alpha-ThSi2-type LaGe2 in I41/amd by PBEsol → softest optical mode frequency at q = 0 (negative if unstable) 56.21 1/cm
Mg7S3SeTe3 in R3m by HSE06 → calculated direct band gap 2.200 eV, m_h* (harmonic average over directions) 0.512 m₀
TlAuBr4 in C2/m by rVV10 → CBM effective mass 0.61 m₀
Pd2InAu in Pmm2 by HSE06 → volume 17.0 A^3/atom
Al3PtLu2 in R-3m, in the La2PtAl3 lattice by HSEsol → calculated energy band gap 0.00 eV
Bi2Ca2RbCs in P4mm by r2SCAN → a 5.495 Å, c-axis length 8.826 Å, ρ 4.464 g cm⁻³, average nearest-neighbor distance 3.461 Å
Au2GaAlSe4 in I-42m by vdW-DF-cx (remark: without LO-TO splitting) → highest phonon wavenumber at q = 0 (without LO–TO splitting) 355 1/cm
black P in Cmce, shear strain of +4.5% between the [100] and [001] directions by LDA → N(E) within ~0.2 eV of E_F 0.059 states/eV per atom, E_strain 9.071 meV/atom, shear stress τ 3.607 GPa
InAgPtPd in I4/mmm by r2SCAN+SOC → N(E) within ~0.2 eV of E_F 0.298 states/eV per atom
ZrCu2Na2Se4 in C2/m by SCAN0 → calculated energy band gap 1.25 eV
Cs2P2SO5 in Imm2, (001) plane strained biaxially by +2% by r2SCAN → a 6.933 Å, length of lattice vector b 8.717 Å, ρ 2.992 g cm⁻³, average nearest-neighbor distance 1.946 Å, smallest first-neighbour distance of sulfur 2.140 Å, first-shell S bond distance (max.) 2.140 Å
Pb2Ge2STe3 in R3m, +3.6% biaxial strain in the (0001) plane, other dimensions held by r2SCAN → softest optical mode frequency at q = 0 (negative if unstable) 13.50 1/cm
YLa2Ge in P4/mmm by r2SCAN → calculated energy band gap 0.00 eV
HgCd2S2Te in I-4m2 by Stillinger-Weber (force field) → bulk modulus B 55 GPa
AgSbSn in Pmc2_1 by rev-vdW-DF2 → N(E) within ~0.4 eV of E_F 0.404 states/eV per atom
BaSrZnWO6 in F-43m by r2SCAN0+SOC → calculated direct band gap 5.726 eV; vs expt.: BaSrZnWO6 (Fm-3m): band gap = 3.5 eV (powder, 295 K, diffuse reflectance)